crystal & space group & case & theory & result & measured \\
\hline
barium bismuth antimonide BaBi2Sb & P4/mmm & - & r2SCAN+rVV10, from the optical spectrum & ħω_p (Drude) 6.38 eV & - \\
lithium lanthanum tantalum oxide LiLaTa2O7 & I-4m2 & - & r²SCAN & volume 13.5 Å³ per atom & - \\
BaH2S2 & R-3m & - & r²SCAN & formation energy per atom -1.04 eV per atom & - \\
trisodium borate & Pnnm & - & r²SCAN & volume 11.9 Å³ per atom & Na3BO3 (P21/c): volume 12.18 Å³/atom (diffraction) \\
lanthanum zinc tin oxide La2ZnSnO6 & P2_1/c & - & r²SCAN & volume 13.1 Å³ per atom & - \\
(CF4)(ClF) & Pm & - & HSE06 & calculated lowest direct bandgap 4.55 eV & - \\
β-tin(II) fluoride & P2_12_12_1 & - & r2SCAN with independent particles and HSE06's gap & high-frequency dielectric constant ε∞ in the independent-particle approximation 3.26; V-number 20.8; difference in optical absorption threshold between polarizations 0.01 eV; theoretical maximum solar cell efficiency for a film 500 nm thick 0.0 %; absorption coefficient at 589 nm 0.00 per μm & - \\
Ti2SbS & P6_3/mmc & - & r²SCAN & ΔE vs. competing phases 36 meV per atom & - \\
indium monosulfide & Pnnm & - & PBE & total magnetic moment per atom 0.00 μB per atom & - \\
barium cadmium telluride BaCd3Te4 & P3_121 & - & r2SCAN+rVV10 & total magnetic moment per atom 0.00 μB per atom & - \\
bismuth gold sulfide BiAuS2 & R-3m & - & r2SCAN+D4 & volume 28.1 Å³ per atom & - \\
marcasite-type RuTe2 & Pnnm & - & r²SCAN & total magnetic moment per atom 0.00 μB per atom & - \\
Ge2SbTe3Cl & R3m & - & r2SCAN+rVV10 & volume 28.4 Å³ per atom & - \\
dicalcium silicide & Fm-3m & - & a calculation of effective masses (r2SCAN on HSE06's structure, without spin-orbit coupling) & effective hole mass mh* along the direction of smallest mass 2.21 m₀; hole effective mass in the heaviest direction 2.21 m₀; VB1–VB2 splitting at the VBM 0.89 eV; minimum energy separation to the next conduction band for states near the CBM 1.33 eV; minimum splitting between the top two valence bands near the VBM 0.00 eV; energy separation between the CBM and the opposite-spin conduction band edge 0.00 eV & - \\
scheelite-type rubidium pertechnetate & - & - & r²SCAN & r2SCAN-calculated ε_inf 2.63 & - \\
Pb5Bi2 intermetallic & R-3m & - & r2SCAN+rVV10 & D_calc 11.32 g cm⁻³; ΔE vs. competing phases 54 meV per atom; energy of cohesion 2.89 eV per atom; total DOS at the Fermi energy 0.53 per eV per atom & - \\
MoCuBeB2 & I-4m2 & - & r²SCAN & D_calc 7.06 g cm⁻³; ΔE vs. competing phases 127 meV per atom; energy of cohesion 5.32 eV per atom; total DOS at the Fermi energy 0.35 per eV per atom & - \\
LaY intermetallic & R-3m & - & PBEsol & D_calc 5.86 g cm⁻³; total DOS at the Fermi energy 1.21 per eV per atom & - \\
vanadium monoxide & Pmmn & - & r²SCAN & calculated lowest direct bandgap 1.91 eV & - \\
ordered Mg0.5Cd0.5CO3 & P-1 & temperature: 300 & Boltzmann equation in r2SCAN & avg. lattice thermal conductivity (LTC) at 300 K with the r2SCAN meta-GGA 3.08 W/m-K; smallest eigenvalue of the κL tensor at 300 K (r2SCAN-BTE) 2.41 W/m-K; highest-to-lowest directional ratio of lattice thermal conductivity κl at 300 K obtained by solving the BTE with r2SCAN force constants 1.53; mean relative phonon linewidth at 300 K (r2SCAN) 1.9 %; wave-like tunneling fraction of the lattice thermal conductivity at 300 K from the Boltzmann transport equation with r2SCAN 16 % & - \\
yttrium rhodium silicide YRh2Si2 & I4/mmm & - & r²SCAN & formation energy per atom -1.19 eV per atom & - \\
NaMn2As2 & I4/mmm & - & r²SCAN & volume 19.9 Å³ per atom & - \\
Pd2AlI & I4/mmm & - & r2SCAN, for the best-conducting or the mean polarisation & energy of the first plasmon for the polarisation of highest conductivity or averaged over polarisations 17.15 eV & - \\
ScMgIrPt & F-43m & - & r²SCAN & D_calc 11.83 g cm⁻³; ΔE vs. competing phases 59 meV per atom; energy of cohesion 5.59 eV per atom; total DOS at the Fermi energy 0.26 per eV per atom & - \\